As measured, unstrained SiO2 (P3221) has a volume of 12.56 Å³/atom (298 K, diffraction). GGA-PBE gives α-quartz SiO2 (P3221) (-0.5% biaxial strain in the (0001) plane) a volume of 12.5 Å³/atom.
As measured, GaN (P63mc) has a volume of 11.52 Å³/atom (diffraction). GGA-PBEsol predicts that rock-salt GaN (Fm-3m) has a volume of 9.4 Å³/atom.
GFN1-xTB (tight binding) gives Co3NiSi8 (Cmmm) a volume of 13.9 Å³/atom.
PET-OMat-S (machine-learned potential) predicts that HfVN<sub>2</sub> (P-6m2) (+2.4% biaxial strain parallel to (0001)) has a volume of 10.5 Å³/atom.
Experimentally, PbTe (Fm-3m) has a volume of 33.73 Å³/atom (diffraction). GGA-PBE gives rock-salt PbTe a volume of 35.4 Å³/atom.
In the lab, Li3As (P63/mmc) shows a volume of 16.27 Å³/atom (diffraction). GGA-PBE gives Li<sub>3</sub>As (P6/mmm) a volume of 22.0 Å³/atom.
PET-OMAD-S (machine-learned potential) gives Hf<sub>2</sub>ZrSe<sub>6</sub> (P-3m1) a volume of 22.6 Å³/atom.
Experiment gives Co (Fm-3m) a volume of 11.13 Å³/atom (291 K, diffraction). r2SCAN meta-GGA predicts that bcc Co has a volume of 11.0 Å³/atom.
GGA-PBE gives Ta<sub>4</sub>Nb<sub>4</sub>As<sub>3</sub>P<sub>5</sub> (Pm) (uniaxial [100] strain of -0.8%) a volume of 16.5 Å³/atom.
As measured, HgTe (F-43m) has a volume of 33.85 Å³/atom (diffraction). optB88-vdW gives cinnabar HgTe (P3<sub>1</sub>21) a volume of 33.1 Å³/atom.
As measured, Li (Fm-3m) has a volume of 21.35 Å³/atom (diffraction). AM05 predicts that face-centered cubic Li has a volume of 20.1 Å³/atom.
PBE+D3(BJ) predicts that WMoS<sub>2</sub>Te<sub>2</sub> (P3m1) (+1.5% biaxial strain parallel to (0001)) has a volume of 20.9 Å³/atom.
PET-OMat-S (machine-learned potential) predicts that Ca<sub>5</sub>ZnO<sub>6</sub> (P-6m2) (+3% biaxial strain parallel to (0001)) has a volume of 16.7 Å³/atom.
When GaP (F-43m) is measured, the volume is 20.24 Å³/atom (diffraction). DFT-LDA predicts that zinc-blende GaP (F-43m) has a volume of 19.7 Å³/atom.
Measurements on CdI2 (R-3m) find a volume of 35.47 Å³/atom (diffraction). r²SCAN+rVV10 predicts that 6H-CdI<sub>2</sub> (P3m1) has a volume of 35.9 Å³/atom.
GGA-PBE gives Ba2RuNbO6 (P4/mmm) a volume of 13.6 Å³/atom.
DFT-LDA gives GaSb (I-4m2) a volume of 22.2 Å³/atom.
GFN1-xTB (tight binding) gives W<sub>2</sub>Mo<sub>2</sub>S<sub>7</sub>Se (P3m1) (-1% biaxial strain parallel to (0001)) a volume of 17.2 Å³/atom.
PBE+D3(BJ) gives TaMoAs2I2 (Cm) (+2% uniaxial strain along [010]) a volume of 22.6 Å³/atom.
GGA-PBEsol predicts that GaAl<sub>2</sub>As<sub>3</sub> (P3m1) (+0.5% biaxial strain parallel to (0001)) has a volume of 23.0 Å³/atom.
GFN1-xTB (tight binding) gives Mo6CaS8 (R-3) a volume of 17.7 Å³/atom.
When unstrained ReO3 (Pm-3m) is measured, the volume is 13.02 Å³/atom (diffraction). GGA-PBEsol gives ReO3 (P6322) (+3% biaxial strain in the (0001) plane) a volume of 11.7 Å³/atom.
Measurements on unstrained KMnP (P4/nmm) find a volume of 23.36 Å³/atom (diffraction). PET-OMat-S (machine-learned potential) predicts that KMnP (P4/nmm) (+3% biaxial strain in the (001) plane) (remark: not the ground state) has a volume of 26.8 Å³/atom.
PBE+U predicts that LiTi<sub>2</sub>Fe<sub>6</sub>O<sub>13</sub> (P1) has a volume of 11.6 Å³/atom.